First-principles data

r2SCAN predicts that Os5Pt (#12) has a magnetic moment of 0.00 μB per atom.

r2SCAN+rVV10 gives the (11-1) surface of Cu2Al2TeSe3 (C2) (atoms: as cut, against: water) a semilocal ionisation energy of 4.93 eV, a semilocal electron affinity of 3.56 eV, a margin for making hydrogen at pH 7 without a hybrid of 0.47 eV, a margin for making oxygen at pH 7 without a hybrid of -0.32 eV and a limiting margin for splitting neutral water without a hybrid of -0.32 eV.

r2SCAN predicts that K2Ag4Se3 (#12) has a volume of 25.1 Å³ per atom. Experiment gives K2Ag4Se3 (C2/m) a volume of 24.69 Å³/atom (diffraction).

r2SCAN gives a neutral S vacancy in Er2PtS (Cmcm) (remark: 4f moments left out) a change of the net moment by a vacancy of 0.00 μB.